Simulation summary

Task: estimate the MACE-MPA-0 (machine-learned potential) result for Hf5C2N3 (space group C2/m) (-1.5% equibiaxial strain in (001)).
Answer: volume per atom 11.7 Å3/atom

Task: estimate the PBE result for Mg2Hg3SeTe4 (space group Imm2).
Answer: volume per atom 33.9 Å3/atom

Task: estimate the PBEsol result for ordered Ga0.2Al0.8As (space group Cm).
Answer: volume per atom 22.9 Å3/atom

Task: estimate the LDA result for trigonal tellurium.
Answer: volume per atom 30.9 Å3/atom
In the lab, it shows a volume of 33.77 Å³/atom (diffraction).

Task: estimate the rev-vdW-DF2 result for Al2B4N5P (space group Cm) (+1.6% equibiaxial strain in (001)).
Answer: volume per atom 11.6 Å3/atom

Task: estimate the PET-MAD-S 1.6 (machine-learned potential) result for Ta2NbWSe8 (space group P-1).
Answer: volume per atom 22.1 Å3/atom

Task: estimate the SevenNet-0 (machine-learned potential) result for BaPd2SbBi (space group Pmm2) (+2.4% equibiaxial strain in (001)).
Answer: volume per atom 26.7 Å3/atom

Task: estimate the optB88-vdW result for SrPbNb2O6 (space group P4/mmm).
Answer: volume per atom 13.6 Å3/atom

Task: estimate the rev-vdW-DF2 result for GeBi2Sb2Te7 (space group P3m1) (+2% biaxial strain in the (0001) plane).
Answer: volume per atom 33.1 Å3/atom

Q: What does vdW-DF give for CdSnO2 (space group P4mm)?
A: The volume per atom is 20.2 Å3/atom.

Task: estimate the PET-OMat-S (machine-learned potential) result for SnGeSeTe (space group R3m).
Answer: volume per atom 28.5 Å3/atom

Task: estimate the PBEsol result for ordered CdS0.75Te0.25 (space group P3m1) (-2.4% equibiaxial strain in (0001)).
Answer: volume per atom 26.2 Å3/atom

Task: estimate the PET-MAD-S 1.6 (machine-learned potential) result for TaSbO5 (space group Pm).
Answer: volume per atom 13.7 Å3/atom

Q: What does PBEsol give for Ge2SnS2Te (space group Imm2)?
A: The volume per atom is 23.2 Å3/atom.

Q: What does GFN1-xTB (tight binding) give for CSi4 (space group Imma)?
A: The volume per atom is 17.1 Å3/atom.

Task: estimate the PET-OMAD-S+D3(BJ) (machine-learned potential) result for Hg4SeTe2S (space group Pm) (Pm order with 62% unlike pairs).
Answer: volume per atom 28.9 Å3/atom

Task: estimate the PBEsol result for KCu3O2 (space group R-3m).
Answer: volume per atom 16.3 Å3/atom

Task: estimate the MACE-MPA-0 (machine-learned potential) result for Cd2HgS2Se (space group Cm).
Answer: volume per atom 27.8 Å3/atom

Task: estimate the PBE result for Ge7Si5 (space group P3m1) (-1.5% biaxial strain in the (10-10) plane).
Answer: volume per atom 21.8 Å3/atom

Task: estimate the PET-OMat-S (machine-learned potential) result for SrPtSb (space group P-6m2).
Answer: volume per atom 27.5 Å3/atom

Task: estimate the SevenNet-0 (machine-learned potential) result for Co2NiSi6 (space group P-3m1).
Answer: volume per atom 13.0 Å3/atom

Task: estimate the PET-MAD-S 1.6 (machine-learned potential) result for ordered In0.5Ga0.5N (space group R3m).
Answer: volume per atom 13.5 Å3/atom

Q: What does PBE give for PdNiGe (space group P4/nmm)?
A: The volume per atom is 13.9 Å3/atom.

Task: estimate the PBE result for Y-211 (space group Immm).
Answer: volume per atom 14.2 Å3/atom
When BaY2CuO5 (Pnma) is measured, the volume is 13.67 Å³/atom (diffraction).